When ordered Ge0.3Si0.7 (Cm, No. 8) (+1.2% strain applied along the [100] axis) is calculated with GFN1-xTB (tight binding), the me* is 0.33 m_0. We ran rVV10 on thortveitite-type Mg2As2O7 and found that its me* is 0.39 m_0. We ran DFT-PBE on K2NaAlF6 (Fm-3m) (+2% biaxial strain in the (111) plane) and found that its me* is 0.54 m_0. We ran PBE+rVV10L on ordered Sr0.5Ca0.5SnO3 (P4/mmm, No. 123) and found that its me* is 0.21 m_0. As measured, unstrained SiC (15R, R3m) has an electron mass of 1 m_e. When 15R-SiC ((0001)-plane biaxial strain: +2.4%) is calculated with DFT-PBE, the me* is 0.34 m_0. We ran DFT-PBEsol on a 2D slab of SnPt2S2Te3Se and found that its me* is 0.87 m_0. We ran AM05 on InAlO3 (Imma, No. 74) and found that its me* is 0.28 m_0. We ran AM05 on Mg4Al6O12S (I-43m, No. 217) and found that its me* is 0.39 m_0. We ran DFT-PBE on ordered In0.25Ga0.25Al0.5Sb (P-4m2, No. 115) (remark: doubtful: the gap is so narrow that the bands may be inverted) and found that its me* is 0.02 m_0. As measured, Ga2O3 (alpha (corundum, rhombohedral), R-3c) has an electron mass of 0.316 m_e (film, along c, infrared ellipsometry). When α-Ga2O3 (R-3c) (-2% uniaxial strain along [0001]) is calculated with DFT (LDA), the me* is 0.24 m_0. We ran r²SCAN+rVV10 on GeBiSb3Te7 (P3m1, No. 156) and found that its me* is 0.15 m_0. When Tl3AsO3 (R3m, No. 160) is calculated with DFT-PBEsol, the me* is 0.58 m_0. We ran DFT-PBE on sapphire (Al2O3) and found that its me* is 0.37 m_0. When Li2SrTa2O7 (I4/mmm) (-1.5% uniaxial strain along [001]) is calculated with DFT-r2SCAN, the me* is 0.45 m_0. When SrLaGaO4 (I4mm, No. 107) (+1.5% biaxial strain parallel to (110), zero out-of-plane strain) is calculated with DFT-PBEsol, the me* is 0.67 m_0. As measured, unstrained CuCl (F-43m) has an electron mass of 0.5 m_e (quoted handbook value). We ran RPBE on wurtzite CuCl (P63mc) (+0.8% uniaxial strain along [1-100]) and found that its me* is 0.25 m_0. When GeC3O8 (C2, No. 5) ((001)-plane biaxial strain: +3%) is calculated with DFT (LDA), the me* is 0.90 m_0. When LiAgTa2O6 (R3, No. 146) is calculated with DFT-PBE, the me* is 0.87 m_0. We ran DFT-PBE on ordered Cd0.75Zn0.25S0.5Se0.5 (Pm, No. 6) and found that its me* is 0.09 m_0. We ran DFT (LDA) on GaAl2As3 (P3m1, No. 156) and found that its me* is 0.12 m_0. When HfSnO4 (Cmmm, No. 65) is calculated with rSCAN, the me* is 0.36 m_0. When matlockite-type BaFCl (P4/nmm, No. 129) is calculated with GLLB-SC, the me* is 0.58 m_0. In experiments on GaSe (hexagonal, P63/mmc) at ambient pressure, the electron mass is 1.6 m_e (along c). We ran DFT (LDA) on β-GaSe (P63/mmc) (at 1.5 GPa) and found that its me* is 0.32 m_0. When a 2D slab of ordered W0.25Mo0.75S2 (uniaxial Δa/a0 = +3%, with a the shortest lattice vector) is calculated with DFT-r2SCAN, the me* is 0.38 m_0. Experiment gives unstrained In2O3 (Ia-3) an electron mass of 0.3 m_e (crystalline). We ran r²SCAN+rVV10 on In2O3 (P3121, No. 152) (+1% biaxial strain parallel to (11-20), zero out-of-plane strain) and found that its me* is 0.14 m_0. When ferroelectric LiTaO3 (R3c) (-1.5% uniaxial strain along [11-20]) is calculated with DFT-PBE, the me* is 0.95 m_0. We ran optB88-vdW on ordered AlAs0.5Sb0.5 (R3m, No. 160) and found that its me* is 0.09 m_0. When SrHCl (P63/mmc, No. 194) is calculated with PW91, the me* is 0.62 m_0. We ran DFT-PBEsol on Pb2HfSnO6 (I4mm, No. 107) and found that its me* is 0.32 m_0. We ran AM05 on ordered Cd0.5Zn0.5Se (P-4m2, No. 115) (+3% biaxial strain parallel to (001), zero out-of-plane strain) and found that its me* is 0.06 m_0. We ran DFT-r2SCAN on Li7TaO6 (R3) (+0.5% biaxial strain in the (0001) plane) (remark: doubtful) and found that its me* is 2.71 m_0. When ordered GeS0.25Se0.5Te0.25 (Pm, No. 6) is calculated with rev-vdW-DF2 (remark: doubtful), the me* is 0.24 m_0.